DFT results

Ca<sub>2</sub>Ru<sub>3</sub>Rh<sub>3</sub>B<sub>4</sub> (P6/mmm) by DFT-r2SCAN => heat of formation -0.50 eV per atom
Sc<sub>4</sub>OsC<sub>4</sub> (Pmmm) by DFT-r2SCAN => theoretical density 5.90 g/cm^3, decomposition energy (negative if stable) 138 meV atom⁻¹, cohesion energy 6.52 eV per atom, density of states at the Fermi level 0.50 per eV per atom
CsHgSbTe<sub>3</sub> (P2<sub>1</sub>/m) by DFT-HSE06 => calculated lowest direct bandgap 1.65 eV
Ba<sub>3</sub>Al<sub>2</sub>Ge<sub>3</sub> (P-62m) by DFT-r2SCAN => theoretical density 4.55 g/cm^3, cohesion energy 3.69 eV per atom, density of states at the Fermi level 0.40 per eV per atom
HoBiSe (P4/nmm) by DFT-r2SCAN => V/N 26.7 Å^3/atom
MnO2 (P21/c) by a study of an altermagnet's splitting in HSE06 (with r²SCAN's k-mesh correction) => average altermagnetic spin splitting (HSE06) 0.052 eV
LiAlSe2 (I-42d) by DFT-r2SCAN => total magnetic moment per atom 0.00 μB per atom
HgMnCrF<sub>6</sub> (P4<sub>2</sub>/mmc) by DFT-PBE => total magnetic moment per atom 0.86 μB per atom
LuCo<sub>2</sub>PH (Cmcm) by DFT-r2SCAN => B<sub>0</sub> 184 GPa
CsCl-type YSb (Pm-3m) by r²SCAN+rVV10 => V/N 27.1 Å^3/atom [expt.: YSb (Fm-3m): volume = 29.28 Å³/atom (diffraction)]
KBa<sub>2</sub>LaS<sub>4</sub> (Cmmm) by r²SCAN+rVV10 => heat of formation -2.32 eV per atom
Bi<sub>2</sub>OSe<sub>2</sub> (Pnma) by DFT-r2SCAN => total magnetic moment per atom 0.00 μB per atom
BeCrO<sub>3</sub>H (P-3m1) by DFT-HSE06 => calculated band gap E<sub>g</sub> 4.21 eV
Ba<sub>2</sub>MnFeO<sub>6</sub> (P-3m1) by r²SCAN+U => theoretical density 6.19 g/cm^3, decomposition energy (negative if stable) 18 meV atom⁻¹, density of states at the Fermi level 0.04 per eV per atom
YbBrF (P4/nmm) by DFT-PBE => heat of formation -2.80 eV per atom
MgZn<sub>2</sub>N<sub>2</sub> (P-3m1) by AFQMC on cohesion (against r²SCAN) => ΔE<sub>coh</sub> (AFQMC − DFT) -0.01 eV per atom